Simulation summary

Formula & Symmetry & Case & expt. & Method & Volume [Å³ per atom] \\
\hline
HfWCN & R3m, no. 160 & - & - & DFT-r2SCAN & 11 \\
CuSnO$_{3}$ (copper stannate) & Pca2$_{1}$, no. 29 & - & - & MACE-MPA-0 (machine-learned potential) & 11 \\
SnSiO$_{4}$ & P2, no. 3 & - & - & DFT-PBEsol & 14 \\
Al3GaO6 & R-3 & - & - & DFT-PBEsol & 9 \\
wurtzite magnesium selenide & P6$_{3}$mc, no. 186 & - & - & DFT-PBE & 27 \\
Tl2O3 & R-3c & - & Tl2O3 (Ia-3): volume 14.65 Å³/atom (diffraction) & DFT-PBE & 15 \\
Zn$_{6}$S$_{4}$SeTe & P3m1, no. 156 & - & - & DFT-PBEsol & 21 \\
VF$_{2}$Cl & P4/mmm, no. 123 & (110)-plane biaxial strain: +1.5% & - & PET-OMat-S (machine-learned potential) & 19 \\
Ga$_{6}$N$_{5}$P & P3m1, no. 156 & (0001)-plane biaxial strain: +3% & - & PET-MAD-S 1.6 (machine-learned potential) & 13 \\
NaLiNb$_{2}$O$_{6}$ & R3, no. 146 & under 1.5 GPa pressure & - & MACE-MPA-0 (machine-learned potential) & 12 \\
Sr3CoIrO6 & C2/c & - & - & PBE+U & 14 \\
WMoSi$_{4}$ & C2/m, no. 12 & - & - & PET-MAD-S 1.6 (machine-learned potential) & 13 \\
MoW3 & Fm-3m & -1% biaxial strain in the (001) plane & - & DFT-PBEsol & 15 \\
α-thallium & - & under 4.5 GPa pressure & Tl (P63/mmc) at ambient pressure: volume 28.04 Å³/atom (5 K, diffraction) & PBE+D3(BJ) & 27 \\
SiGe7 & Pmm2 & +0.5% biaxial strain in the (001) plane & - & MACE-MPA-0 (machine-learned potential) & 23 \\
CsBe$_{2}$BO$_{3}$F$_{2}$ & R32, no. 155 & under 5 GPa pressure & CsBe2BO3F2 (R32) at ambient pressure: volume 13.58 Å³/atom (293 K, diffraction) & DFT-PBEsol & 12 \\
Sc$_{3}$Ni$_{4}$Ge$_{2}$Si$_{2}$ & Immm, no. 71 & - & - & DFT-PBE & 15 \\
WSnS$_{4}$ & Cmmm, no. 65 & under 3 GPa pressure & - & DFT-PBEsol & 20 \\
W$_{3}$MoS$_{7}$Se & P3m1, no. 156 & uniaxial [1$\bar{1}$00] strain of -0.5% & - & GFN1-xTB (tight binding) & 17 \\
cubic lead hafnate & Pm$\bar{3}$m, no. 221 & Pmmm prior to relaxation & PbHfO3 (Pbam): volume 14.10 Å³/atom (100 K, diffraction) & DFT-r2SCAN & 14 \\
fcc indium & - & - & In (I4/mmm): volume 25.49 Å³/atom (diffraction) & DFT-r2SCAN & 26 \\
simple cubic Bi & Pm-3m & - & Bi (R-3m): volume 35.38 Å³/atom (diffraction) & r2SCAN+rVV10 & 34 \\
B$_{2}$NAs & P$\bar{6}$m2, no. 187 & - & - & rev-vdW-DF2 & 14 \\
AgVS$_{3}$ & R3c, no. 161 & - & - & MACE-MPA-0 (machine-learned potential) & 19 \\
Cd$_{2}$SeTe & R3m, no. 160 & - & - & DFT-PBE & 33 \\
Ho$_{2}$Co$_{2}$In & Pbam, no. 55 & - & - & DFT-PBE & 20 \\
PtCdS$_{2}$ & P4/mmm, no. 123 & - & - & DFT-r2SCAN & 18 \\
Ag$_{2}$I$_{3}$ & R$\bar{3}$c, no. 167 & - & - & PET-MAD-S 1.6 (machine-learned potential) & 32 \\
PbCaTi$_{2}$O$_{6}$ & P4/mmm, no. 123 & - & - & DFT-PBEsol & 12 \\
HfTi$_{3}$Si$_{4}$ & Pmmm, no. 47 & - & - & PET-OMAD-S (machine-learned potential) & 15 \\
TaNbCo$_{6}$ & P4/mmm, no. 123 & - & - & SevenNet-0 (machine-learned potential) & 12 \\
Ti$_{3}$WIrCu$_{5}$ & Amm2, no. 38 & under 8 GPa pressure & - & DFT-r2SCAN & 13 \\